Simulation summary

Tl2ZnI4 (No. 4) / PET-OMat-S (machine-learned potential) / V/N 43.3 Å³ per atom [lab value: volume 38.66 Å³/atom (diffraction)]
MgZnH2F2 (No. 65) / PBEsol / lowest optical phonon frequency at Γ (imaginary shown as negative) -558.2 cm-1